## monoclinic In₂AlPAs₂ in Cm
M06-SX results
calculated lowest direct band-gap energy E_dir: 1.638 eV
hole effective mass mh* harmonically averaged over directions: 0.203 m₀

## MgBeHg2Te4 in I-42m
DFT-HSE06 results
calculated lowest direct band-gap energy E_dir: 1.405 eV
hole effective mass mh* harmonically averaged over directions: 0.217 m₀

## half-Heusler ZrCoBi
AM05 results
calculated lowest direct band-gap energy E_dir: 1.739 eV

## orthorhombic ZnSnO₃ in Amm2
DFT-HSE06 results
calculated lowest direct band-gap energy E_dir: 2.182 eV
experiment: ZnSnO3 (R-3): band gap = 3.7 eV (powder, optical absorption)

## trigonal CdHgZn₄Te₆ in P3m1
DFT-HSE06 results
calculated lowest direct band-gap energy E_dir: 1.224 eV

## monoclinic As₂Se₃ in P2₁/c, under uniaxial strain of -2% in the [001] direction
r²SCAN+D3(BJ) results
calculated lowest direct band-gap energy E_dir: 1.873 eV
experiment: unstrained As2Se3 (phase not stated): smallest direct gap = 2.2 eV (single crystal, optical absorption and photoconduction)

## orthorhombic CaTe in Pmmn
DD-RSH-CAM results
calculated lowest direct band-gap energy E_dir: 4.615 eV

## tetragonal Rb₂CaCl₂I₂ in I4/mmm, at p = 4.5 GPa
B3LYP results
calculated lowest direct band-gap energy E_dir: 5.664 eV

## MgHg4S4Se in R3m, +1.6% biaxial strain in the (0001) plane, other dimensions held
DFT-HSE06 results
calculated lowest direct band-gap energy E_dir: 0.706 eV
ΔE vs. the undeformed cell: 5.349 meV per atom
average in-plane stress (σxx + σyy)/2 (tensile > 0): 1.993 GPa

## CdZn2O3 in Imm2
DFT-PBEsol results
remark: doubtful: the gap is so narrow that the bands may be crossed or inverted
calculated lowest direct band-gap energy E_dir: 0.087 eV

## MgHgTe2 in Pmn21
LDA (VWN) results
calculated lowest direct band-gap energy E_dir: 0.411 eV

## orthorhombic InGaAl₃P₅ in Imm2
DFT-HSE06 results
calculated lowest direct band-gap energy E_dir: 2.282 eV